{"compound": "CaCu4P2", "space_group": "P4_2/mnm", "method": "rev-vdW-DF2", "calculated bandgap energy [eV]": 0.00}
{"compound": "NbSn2PtTe8", "space_group": "P2/m", "method": "r2SCAN+D3(BJ)", "mean density of states in a window of roughly ±0.4 eV centred on E_F [states/eV per atom]": 0.506}
{"compound": "strontium orthostannate", "space_group": "P4_2/ncm", "system": "+0.5% uniaxial strain along [001]", "method": "HSE06", "calculated lowest direct band-gap energy E_dir [eV]": 4.589, "50th-percentile optical transition energy [eV]": 10.89, "strain energy per atom [meV/atom]": 0.152, "uniaxial stress σ (positive in tension) [GPa]": 0.779, "expt.": "unstrained Sr2SnO4 (Cmce): optical gap = 4.6 eV (roughly, at an unstated temperature, by optical absorption)"}
{"compound": "B2Al2NP3", "space_group": "P3m1", "system": "-0.5% uniaxial strain along [11-20]", "method": "r²SCAN", "mean lateral strain ε_lat [%]": 0.078}
{"compound": "Pd3Au2Ga2", "space_group": "C2/m", "system": "-3% uniaxial strain along [001]", "method": "r²SCAN", "remark": "doubtful: the cells may differ in a second way, such as a distortion that only some of them made, so their differences needn't come from the stated change", "mean density of states in a window of roughly ±0.2 eV centred on E_F [states/eV per atom]": 0.328, "strain energy per atom [meV/atom]": -3.120, "uniaxial stress σ (positive in tension) [GPa]": -1.303}
{"compound": "Ba5Bi2OSe", "space_group": "P4/mmm", "method": "r²SCAN", "volume per atom [Å3/atom]": 38.1}
{"compound": "LiTiRhGe", "space_group": "F-43m", "system": "on the lattice of LiHfRhGe", "method": "r²SCAN", "compression modulus [GPa]": 101}
{"compound": "carbon diselenide", "space_group": "Pa-3", "system": "at 0.5 GPa", "method": "evGW0@PBEsol", "calculated bandgap energy [eV]": 4.23}
{"compound": "C4H5IN2O", "space_group": "P-1", "system": "at 4 GPa", "method": "rVV10", "remark": "doubtful: the cell isn't fully relaxed", "volume per atom [Å3/atom]": 9.9, "expt.": "C4H5IN2O (P-1) at ambient pressure: volume = 12.42 Å³/atom (296 K, diffraction)"}
{"compound": "ordered Sn0.1Ge0.1Si0.8", "space_group": "Imm2", "method": "PET-MAD-S 1.6 (machine-learned potential)", "Hill-averaged shear modulus G_H [GPa]": 48.17, "E_Hill [GPa]": 120.2, "VRH Poisson's ratio": 0.248, "Vickers hardness (empirical model) [GPa]": 7.274, "isotropic aggregate V_P [km/s]": 6.716, "transverse acoustic velocity v_T in polycrystalline form [km/s]": 3.888}
{"compound": "C7H8Se", "space_group": "P2_1", "method": "rVV10", "remark": "without LO-TO splitting", "maximum zone-center phonon frequency (no LO-TO splitting) [1/cm]": 3118}
{"compound": "yttrium ruthenate pyrochlore", "system": "-3% biaxial strain in the (001) plane", "method": "optPBE-vdW", "net magnetization [μB per atom]": 0.07}
{"compound": "C38H22", "space_group": "P21/c", "system": "at 2 GPa", "method": "rVV10", "calculated bandgap energy [eV]": 1.16}
{"compound": "CuZrN2", "space_group": "P3m1", "method": "PBEsol", "frequency of the lowest Γ-point optical mode (negative values denote imaginary frequencies) [1/cm]": 96.77}
{"compound": "CaAu5Pb2", "space_group": "Immm", "method": "r²SCAN", "ρ [g cm⁻³]": 12.79, "mean NN distance [Å]": 2.888, "lattice parameter a [Å]": 4.002, "cell length b [Å]": 6.762, "c [Å]": 13.81, "mean Pb-site bond distance (CN = 7) [Å]": 3.078}
{"compound": "KLaZrSnO6", "space_group": "P-42c", "method": "PBEsol", "average electron effective mass [m_0]": 0.54}
{"compound": "NiAg5", "space_group": "Cmmm", "method": "PBEsol", "remark": "without LO-TO splitting", "maximum zone-center phonon frequency (no LO-TO splitting) [1/cm]": 195}
{"compound": "ScPt5As", "space_group": "P4/mmm", "method": "PBEsol", "elastic stiffness c33 [GPa]": 297.2, "elastic stiffness c44 [GPa]": 82.88, "VRH Poisson's ratio": 0.332, "isotropic aggregate V_P [km/s]": 4.458, "transverse acoustic velocity v_T in polycrystalline form [km/s]": 2.234, "Debye temperature from elastic wave velocities [K]": 296.4}
{"compound": "RhAuCu4", "space_group": "Pmmm", "method": "PET-OMat-S (machine-learned potential)", "ΔH_f [eV per atom]": 0.02}
{"compound": "Mg4ScAlO7", "space_group": "P6_3/mmc", "method": "r²SCAN", "volume per atom [Å3/atom]": 11.2}
{"compound": "LiAgCrO4", "space_group": "I-4", "system": "+1.2% uniaxial strain along [001]", "method": "PET-OMAD-S (machine-learned potential)", "volume per atom [Å3/atom]": 14.3}
{"compound": "Ti3CoPt2Si3", "space_group": "P3m1", "method": "r²SCAN", "mean density of states in a window of roughly ±0.2 eV centred on E_F [states/eV per atom]": 0.526}
{"compound": "NiZn", "space_group": "Pm-3m", "system": "on the lattice of NiNb", "method": "HSE06", "calculated bandgap energy [eV]": 0.00}
{"compound": "CuIn3As2S2", "space_group": "P-4m2", "method": "r²SCAN", "frequency of the lowest Γ-point optical mode (negative values denote imaginary frequencies) [1/cm]": 28.89}
{"compound": "C6H4O4", "space_group": "P21/c", "method": "HSE06+D3", "volume per atom [Å3/atom]": 10.1}
{"compound": "Pb6Cd4Se4TeS5", "space_group": "Pm", "system": "-1.5% uniaxial strain along [100]", "method": "HSE06", "calculated bandgap energy [eV]": 0.82}
{"compound": "Al2Ga2S5Se", "space_group": "C2", "system": "-0.75% biaxial strain in the (001) plane", "method": "HSE06", "lattice parameter a [Å]": 10.61, "cell length b [Å]": 6.067, "c [Å]": 6.673, "ρ [g cm⁻³]": 4.007, "mean NN distance [Å]": 2.376, "shortest Se–neighbor distance in the first coordination shell [Å]": 2.495}
{"compound": "NpOs2Si2", "space_group": "I4/mmm", "method": "PBEsol", "transverse acoustic velocity v_T in polycrystalline form [km/s]": 2.184, "Debye temperature from elastic wave velocities [K]": 288.6}
{"compound": "Ba2TlNbO6", "space_group": "R-3", "method": "HSE06", "volume per atom [Å3/atom]": 14.8}
{"compound": "Na2Li2TaO4", "space_group": "C2/m", "method": "PET-OMat-S (machine-learned potential)", "Hill-averaged shear modulus G_H [GPa]": 52.75, "E_Hill [GPa]": 123.3, "VRH Poisson's ratio": 0.168, "isotropic aggregate V_P [km/s]": 5.311, "transverse acoustic velocity v_T in polycrystalline form [km/s]": 3.354, "Debye temperature from elastic wave velocities [K]": 480.0}
{"compound": "Ba2IrAl", "space_group": "R3m", "method": "MACE-MPA-0 (machine-learned potential)", "volume per atom [Å3/atom]": 39.3}
{"compound": "silver aluminum sulfide", "space_group": "P3m1", "method": "PBEsol", "elastic stiffness c33 [GPa]": 196.5, "elastic stiffness c44 [GPa]": 24.24, "VRH Poisson's ratio": 0.322, "isotropic aggregate V_P [km/s]": 5.415, "transverse acoustic velocity v_T in polycrystalline form [km/s]": 2.777, "Debye temperature from elastic wave velocities [K]": 354.3}